At the rigid-ion Morse (force field) level, BaTiO3 in Amm2 (remark: doubtful) shows a volume per atom of 12.8 Å³/atom. In the lab, BaTiO3 (Amm2) shows a volume of 12.85 Å³/atom (diffraction). At the r2SCAN level, CaCdCu4O6 in Pmm2 (biaxially strained by +1% in the (001) plane) shows a DOS within ~0.4 eV of E_F of 0.290 states/eV per atom, an energy difference ΔE with respect to the unstrained lattice of 1.281 meV atom⁻¹ and a mean in-plane stress (negative in compression) of 1.796 GPa.